[HSE] monoclinic RbBeSb (C2/m): calculated least direct gap = 1.47 eV
[HSE] P2Se2S (Cmc21): calculated least direct gap = 1.95 eV
[HSE] monoclinic Ca2HgWO6 (P21/c): calculated least direct gap = 3.34 eV
[HSE] orthorhombic PbSc2O4 (Pmmn): calculated least direct gap = 3.13 eV
[HSE] monoclinic Na2CdO2 (P21/c): calculated least direct gap = 2.06 eV
[HSE] HfZr2O6 (I41/amd): calculated least direct gap = 5.66 eV
[HSE] orthorhombic LaAuTe (Pnma): calculated least direct gap = 0.19 eV
[HSE] H6Si2O (P21): calculated least direct gap = 6.49 eV
[HSE] orthorhombic ZnGaAsTe (Pmm2): calculated least direct gap = 1.43 eV
[HSE06+D3] orthorhombic KSbS2 (Pna21): calculated least direct gap = 3.00 eV, density = 3.42 g/cm³, energy above competing phases = 39 meV/atom [observed: KSbS2 (C2/c): band gap 1.67 eV (polycrystal, 300 K, database entry flagged as not calculated); KSbS2 (monoclinic, C2/c): density 3.26 g/cm³ (X-ray density)]
[r²SCAN] Gd2S3 (Pnma): calculated least direct gap = 0.93 eV
[r2SCAN+D4] triclinic (SCl3)(SO3Cl) (P-1): calculated least direct gap = 2.96 eV
[HSE] monoclinic ordered Cs0.5K0.5Au (C2/c): calculated least direct gap = 1.51 eV
[r²SCAN] BiCd4O(BO3)3 (Cm): calculated least direct gap = 3.33 eV
[GGA-PBE] Mg2P3O6F7 (R32): calculated least direct gap = 5.66 eV
[r2SCANh] orthorhombic SiH2S3 (Cmc21): calculated least direct gap = 4.32 eV, density = 1.80 g/cm³, energy above competing phases = 20 meV/atom
[HSE] Na2PtP2 (P21/c): calculated least direct gap = 0.82 eV
[r²SCAN] tetragonal Ag2NiVS4 (P-42c): calculated least direct gap = 0.37 eV
[HSE] orthorhombic IrTe2Br (Pmma): calculated least direct gap = 1.29 eV
[r²SCAN] cubic Cr5VS8 (F-43m): calculated least direct gap = 0.33 eV
[HSE] orthorhombic Ca3MnFe2O8 (Pmn21): calculated least direct gap = 3.04 eV
[HSE] orthorhombic Cs2Cd3Se4 (Ibam): calculated least direct gap = 2.59 eV
[HSEsol] monoclinic Ba2SrTeO6 (C2/m): calculated least direct gap = 5.66 eV, density = 6.33 g/cm³
[r²SCAN] CaMgN2 (P63/mmc): calculated least direct gap = 0.46 eV